PET-OMAD-S (machine-learned potential) run on Mg4HgS2Se3 [R3m] finished: bulk modulus = 50 GPa
MACE-MPA-0 (machine-learned potential) run on ScGeS [P4/nmm, No. 129] finished: bulk modulus = 80 GPa
DFT (PBEsol) run on HfTeH2 [R3m, No. 160] finished: bulk modulus = 99 GPa
MACE-MPA-0+D3(BJ) (machine-learned potential) run on Ca5OSe4 [I-4m2, No. 119] finished: bulk modulus = 41 GPa
rigid-ion Morse (force field) run on scandium zinc tin oxide (Sc2ZnSnO6) [R3, No. 146] finished: bulk modulus = 174 GPa
PET-OMAD-S (machine-learned potential) run on GeHfO3 [P2_1/m, No. 11] finished: bulk modulus = 94 GPa
DFT (PBEsol) run on Ga3BNSb3 [Cm] finished: bulk modulus = 56 GPa
EAM (force field) run on Mo-Al compound Mo3Al [Cmcm, No. 63] finished: bulk modulus = 172 GPa
DFT (PBEsol) run on ordered Sr0.5Ca0.5Mg2ZnSn [Amm2, No. 38] finished: bulk modulus = 43 GPa
MACE-MPA-0 (machine-learned potential) run on FeMn2CoAl2 [I4/mmm] finished: bulk modulus = 139 GPa
r2SCAN meta-GGA run on AuAsO4 [C2/c, No. 15] finished: bulk modulus = 28 GPa
r2SCAN meta-GGA run on Ag2CdSiTe4 [I-42m, No. 121] finished: bulk modulus = 45 GPa
HSE06+D3(BJ) run on ordered LaSe0.75S0.25At [Cm, No. 8] finished: bulk modulus = 29 GPa
HSE06+D3(BJ) run on Ti3S5Se [R3, No. 146] finished: bulk modulus = 50 GPa
HSE06 hybrid DFT run on Au-Pd compound Au6Pd [P4/mmm, No. 123] finished: bulk modulus = 129 GPa
HISS run on SrMgOTe [P6_3mc, No. 186] finished: bulk modulus = 49 GPa
PET-MAD-S 1.6 (machine-learned potential) run on Sn3Ge3N8 [R-3m] finished: bulk modulus = 203 GPa
PET-OMat-S (machine-learned potential) run on ordered Zn0.5Cd0.5Se0.75Te0.25 [Pm, No. 6] finished: bulk modulus = 44 GPa
r2SCAN meta-GGA run on orthorhombic FeS2, at 8 GPa finished: bulk modulus = 193 GPa; vs expt.: FeS2 (Pnnm): bulk modulus 146.5 GPa (powder, high-pressure X-ray diffraction)
DFT (PBEsol) run on Ba2ZrTiN4 [P4mm] finished: bulk modulus = 110 GPa
HSEsol+SOC run on ordered CdS0.75Te0.25 [Cm, No. 8] finished: bulk modulus = 57 GPa
MACE-MPA-0 (machine-learned potential) run on Ti-Mo-Al compound Ti2MoAl5 [Pmm2, No. 25] finished: bulk modulus = 142 GPa
DFT (PBEsol) run on Ba2IrH5 [I4mm] finished: bulk modulus = 39 GPa
PET-OMAD-S (machine-learned potential) run on Sc6In2CN [Fm-3m, No. 225] finished: bulk modulus = 103 GPa